First-principles data

PtSe2, 2D form, uniaxial strain εyy = +0.5%, y in-plane and ⊥ shortest lattice vector by LAK -> conduction band minimum below the vacuum level 4.37 eV
CsLaCl4 (R-3m), on the lattice of CsLuCl4 by DFT (PBEsol) -> average nearest-neighbor distance ⟨dNN⟩ 2.865 Å, mean La-site bond distance (CN = 8) 2.851 Å
GeSi7 (Pm) by GFN1-xTB (tight binding) -> calculated band gap 0.32 eV
Cd3ZnS2Se2 (R3m), +1.5% biaxial strain in the (11-20) plane by DFT (PBEsol) -> hole effective mass (harmonic mean over directions) 0.189 m_e, E(ε) − E(0) 2.892 meV per atom, mean biaxial stress (tension positive) 1.378 GPa
BaPdO2 (P4/mmm) by DFT (PBE) -> C33 130.7 GPa, C44 41.25 GPa, isotropic Poisson ratio (VRH) 0.275, polycrystalline longitudinal sound velocity 4.911 km s⁻¹, vt (polycrystal) 2.737 km s⁻¹, elastic Debye temperature θD 354.4 K
TlCaF3 (Pm-3m) by r2SCAN meta-GGA -> ρ 5.674 g/cc, average nearest-neighbor distance ⟨dNN⟩ 2.410 Å, unit-cell edge length a 4.452 Å, mean Tl-site bond distance (CN = 12) 3.148 Å
FeTaO4 (P21/c) by AM05 (remark: doubtful) -> electron effective mass 2.48 m_e
KNa5NiO4 (Cc) by PBE+U -> E_f -1.34 eV per atom
ZrNbCN (P4mm) by DFT-LDA -> mean density of states in a window of roughly ±0.4 eV centred on EF 0.382 states/eV per atom
PbHfO2F2 (R3m) by DFT (PBE) -> ρ 8.837 g/cc, average nearest-neighbor distance ⟨dNN⟩ 2.186 Å, unit-cell edge length a 3.791 Å, unit-cell parameter c 20.64 Å, mean Pb-site bond distance (CN = 8) 2.678 Å
Mg4CePtAg2 (R-3m), uniaxial [11-20] strain of -1.5% by DFT (PBEsol) (remark: doubtful) -> mean density of states in a window of roughly ±0.2 eV centred on EF 1.583 states/eV per atom
B2NP (P3m1), at p = 2 GPa by DFT-LDA (remark: doubtful: the average over energy may be far from the value at the Fermi level itself, and can even change the other way) -> mean density of states in a window of roughly ±0.4 eV centred on EF 0.225 states/eV per atom
hcp Au (P63/mmc) by PBE+D4 -> cell volume per atom 17.4 Å3/atom; vs experimental value: volume 17.77 Å³/atom (diffraction)
CoIrAl5 (Cm) by DFT (PBEsol) -> calculated band gap 0.00 eV
Hf2TiNbN4 (Pmmm) by PET-OMat-S (machine-learned potential) -> polycrystalline shear modulus in the Voigt-Reuss-Hill approximation 130.9 GPa, aggregate Young's modulus Y (VRH) 339.0 GPa, isotropic Poisson ratio (VRH) 0.295, polycrystalline longitudinal sound velocity 6.570 km s⁻¹, vt (polycrystal) 3.545 km s⁻¹, elastic Debye temperature θD 529.2 K
AgNiO2 (Cmcm) by r2SCAN meta-GGA -> magnetic moment per atom 0.00 μ_B/atom
HfMo5N6 (P-31m) by MACE-MPA-0 (machine-learned potential) -> bulk modulus K 374 GPa
Re2Cr (P-3m1), (10-10) plane strained biaxially by -1.2% by DFT (PBEsol) -> mean density of states in a window of roughly ±0.2 eV centred on EF 1.078 states/eV per atom, E(ε) − E(0) 6.948 meV per atom, mean biaxial stress (tension positive) -7.049 GPa
Ba2PbSnO6 (P4/mmm) by DFT-LDA -> mean density of states in a window of roughly ±0.2 eV centred on EF 0.219 states/eV per atom
Ho2O2Se (P-3m1) by DFT (PBEsol) -> magnetic moment per atom 1.60 μ_B/atom
MgAgC2 (P-6m2), at p = 6 GPa by DFT (PBE) -> cell volume per atom 14.0 Å3/atom
InGaAl2N4 (P-42m), +1.6% uniaxial strain along [001] by GLLB-SC -> hole effective mass (harmonic mean over directions) 0.547 m_e
LaSc2S4Br (P4/mmm), +3% shear deformation between [001] and [100] by MACE-MPA-0 (machine-learned potential) -> E(ε) − E(0) 0.622 meV per atom, shear stress τ 0.222 GPa
Pb2Si4CGe5 (P3m1), at p = 3 GPa by DFT-LDA -> mean density of states in a window of roughly ±0.4 eV centred on EF 0.355 states/eV per atom
AgIn4 (I4/mmm) by r2SCAN meta-GGA -> mean density of states in a window of roughly ±0.2 eV centred on EF 0.402 states/eV per atom
alpha-quartz SiO2 (P3221), (0001) plane strained biaxially by -3% by revPBE -> lowest zone-center optical phonon frequency (negative if imaginary) 119.0 1/cm
CdBi2 (P6/mmm) by PET-OMAD-S (machine-learned potential) -> C11 63.45 GPa, C12 64.26 GPa, C13 21.94 GPa, C33 100.3 GPa, C44 5.17 GPa
BaPbTi2O6 (P4/mmm) by DFT (PBE) -> calculated band gap 1.82 eV
Al2AsSb (R3m), (0001) plane strained biaxially by +1.6% by DFT (PBE) -> cell volume per atom 27.5 Å3/atom
Ti3C2Al (P63/mmc) by r2SCAN meta-GGA -> mean density of states in a window of roughly ±0.4 eV centred on EF 0.292 states/eV per atom
LuScTi2O7 (C2/c) by r2SCAN meta-GGA -> E_f -3.61 eV per atom
Sc2InAl3Mg3O12 (Cm), (001) plane strained biaxially by +1% by r2SCAN meta-GGA -> calculated band gap 4.29 eV